Simulation summary

Formula  Space group  Theory  Remark  Result  measured
Au(110)/1L-SnSe junction  -  r²SCAN+rVV10  -  unrelaxed work of separation W_sep 1.08 J/m²; vertical separation dz at the interface 2.54 Å; contact work function 4.97 eV; change in vacuum level upon adsorption of the 2D material -0.780 eV  -
Pm-3m SmRh(100) grown on Pnnm InS(010), lattice match 2  -  r²SCAN+rVV10  this method failed a lab check: work of separation  work per unit area to separate the interface into two free surfaces 2.75 J/m²  -
delta-MoN  P6_3mc, #186  DFT (r2SCAN)  -  V/N 10.0 Å3/atom  volume 10.01 Å³/atom (diffraction)
R-3m Sb(0001) grown on Immm K2PtS2(001)  -  r²SCAN+rVV10  -  shortest interatomic distance across the interface 3.50 Å; interfacial dipole energy 1.94 eV  -
I4/mmm TiAl3(101) grown on Fm-3m Co2MnSi(211)  -  r²SCAN+rVV10  -  work per unit area to separate the interface into two free surfaces 4.02 J/m²; shortest interatomic distance across the interface 2.25 Å; work function difference (TiAl3 minus Co2MnSi) 0.125 eV  -
P6_3mc CdSe(11-20) grown on P-3m1 La2O3(0001)  -  r²SCAN+rVV10  -  work per unit area to separate the interface into two free surfaces 0.641 J/m²; shortest interatomic distance across the interface 2.24 Å; interfacial dipole energy 0.921 eV  -
F-43m LiZnN(110)/F-43m BAs(110) interface  -  r²SCAN+rVV10 with HSE06 band edges  -  valence-band edge of LiZnN above that of BAs -1.92 eV; conduction-band edge of LiZnN above that of BAs -1.77 eV  -
P6/mmm SrPd5(10-10) contact on R-3m KLaS2(0001)  -  r²SCAN+rVV10 with HSE06 band edges  this method failed a lab check: a barrier's change between two metals on one substrate  ΦBn 3.08 eV; ΦBp 0.369 eV  -
Fm-3m Al(100) grown on R-3c TeO3(11-20), lattice match 2  -  r²SCAN+rVV10  -  shortest interatomic distance across the interface 1.72 Å; interfacial dipole energy -3.40 eV  -
I4/m Ti5Te4(110) grown on Fm-3m NaH(100)  -  r²SCAN+rVV10  this method failed a lab check: work of separation  work per unit area to separate the interface into two free surfaces 0.447 J/m²  -
P4/mbm V3B2(201) grown on Fm-3m Ag(110)  -  r²SCAN+rVV10  -  work per unit area to separate the interface into two free surfaces 2.62 J/m²; shortest interatomic distance across the interface 2.24 Å; work function difference (V3B2 minus Ag) 0.367 eV  -
Fddd InOF(101) on R3m GeTe(11-20)  -  r²SCAN+rVV10  -  work per unit area to separate the interface into two free surfaces 0.615 J/m²; shortest interatomic distance across the interface 1.98 Å; interfacial dipole energy 0.230 eV  -
P-62m SrAs(10-10) grown on I-42d CuGaTe2(110)  -  r²SCAN+rVV10  -  work per unit area to separate the interface into two free surfaces 1.08 J/m²; shortest interatomic distance across the interface 2.43 Å; interfacial dipole energy -1.86 eV  -
Ta(110) deposited on ZrO2(−111) (baddeleyite structure)  -  r²SCAN+rVV10  this method failed a lab check: a work of adhesion's change between two substrates  reversible work per unit area to separate the interface into two free surfaces 2.12 J/m²; work of adhesion (lesser of the work of separation and twice the metal surface energy) 2.12 J/m²; Young contact angle θY 105 deg  -
R-3m PdCoO2(0001) grown on P6_3/mmc Pr(0001)  -  r²SCAN+rVV10  -  work per unit area to separate the interface into two free surfaces 5.26 J/m²; shortest interatomic distance across the interface 2.28 Å; work function difference (PdCoO2 minus Pr) 4.52 eV  -
Pm-3m LaAlO3(110)/Pnma CaSnO3(010) interface  -  r²SCAN+rVV10 with HSE06 band edges  -  valence-band edge of LaAlO3 above that of CaSnO3 0.283 eV; conduction-band edge of LaAlO3 above that of CaSnO3 0.943 eV  -
Fm-3m TiN(100) grown on P6_3/mmc BN(0001)  -  r²SCAN+rVV10  -  shortest interatomic distance across the interface 3.30 Å; interfacial dipole energy 0.391 eV  -
Sc2O3  R-3c, #167  DFT (r2SCAN)  -  formation enthalpy -3.82 eV atom⁻¹  Sc2O3 (Ia-3): formation enthalpy -1905 kJ/mol
Fd-3m Mg2GeO4(110) on I-43m Li3NbO4(110)  -  r²SCAN+rVV10 with HSE06 band edges  -  valence-band edge of Mg2GeO4 above that of Li3NbO4 -1.15 eV; conduction-band edge of Mg2GeO4 above that of Li3NbO4 -1.39 eV  -
B4 ZnO  -  hybrid DFT (HSE06)  -  calculated direct gap Eg^dir 2.53 eV  band gap 3.3 eV (adamantine, 300 K)
Ni2ZrGe  P63/mmc  DFT (r2SCAN)  the magnetic order is undecided  net magnetization 0.07 Bohr magnetons per atom  -
ZrGe on a Ge(110) substrate  -  r²SCAN with HSE06 band edges  -  ΦBn 0.638 eV; ΦBp 0.0147 eV  -
P4_12_12 TeO2(100) grown on R-3c ScBO3(10-14)  -  r²SCAN+rVV10  -  work per unit area to separate the interface into two free surfaces 0.706 J/m²; shortest interatomic distance across the interface 2.13 Å; interfacial dipole energy -0.803 eV  -
Fm-3m Cu(111) grown on I-42d CuBS2(103)  -  r²SCAN+rVV10  -  shortest interatomic distance across the interface 2.28 Å; interfacial dipole energy 0.485 eV  -
phosphorene/SnSe2 vdW heterojunction  -  r²SCAN+rVV10 with HSE06 band edges  unreliable, as it has next to no gap  conduction-band edge of phosphorene above that of SnSe2 1.07 eV  -
P6_3mc BeO(10-10)/R-3c Ga2O3(10-11) interface  -  r²SCAN+rVV10 with HSE06 band edges  -  valence-band edge of BeO above that of Ga2O3 0.330 eV; conduction-band edge of BeO above that of Ga2O3 5.29 eV  -
ordered In0.5Ga1.5O3  P-1, #2  DFT (r2SCAN)  -  net magnetization 0.00 Bohr magnetons per atom  -
P4/mmm FeNi(001) on I4/m Nb5Te4(100)  -  r²SCAN+rVV10  -  work per unit area to separate the interface into two free surfaces 1.31 J/m²; shortest interatomic distance across the interface 2.45 Å; work function difference (FeNi minus Nb5Te4) 0.416 eV  -
MoO3 on phosphorene  -  HSE06 with r²SCAN's spin-orbit shift  unreliable, as it has next to no gap  calculated band gap of phosphorene 1.55 eV; calculated band gap of MoO3 3.04 eV  -
Fm-3m Rh(100) grown on I-42m Cu2CdGeTe4(001)  -  r²SCAN+rVV10  this method failed a lab check: work of separation  work per unit area to separate the interface into two free surfaces 2.85 J/m²  -
F-43m GaSb(110)/F-43m DyNiSb(110) interface, lattice match 2  -  r²SCAN+rVV10 with HSE06 band edges  4f levels left out  valence-band edge of GaSb above that of DyNiSb -0.0319 eV; conduction-band edge of GaSb above that of DyNiSb 0.151 eV  -
F-43m TiNiSn(110) grown on Cmcm MgTi2O5(001)  -  r²SCAN+rVV10  -  work per unit area to separate the interface into two free surfaces 1.80 J/m²; shortest interatomic distance across the interface 1.89 Å; interfacial dipole energy 0.397 eV  -